{"compound": "zinc-blende ZnS", "method": "LDA", "formation enthalpy [eV atom⁻¹]": -0.85, "observed": "formation enthalpy -206.1 kJ/mol"}
{"compound": "NaVSi2O6", "space_group": "C2/c", "method": "PBE", "unit-cell parameter a [angstrom]": 9.783, "unit-cell edge length b [angstrom]": 8.790, "unit cell dimension c [angstrom]": 5.349, "unit cell parameter beta [deg]": 106.67, "observed": "a = 9.634, b = 8.741, c = 5.296 Å (on the paper's own axes)"}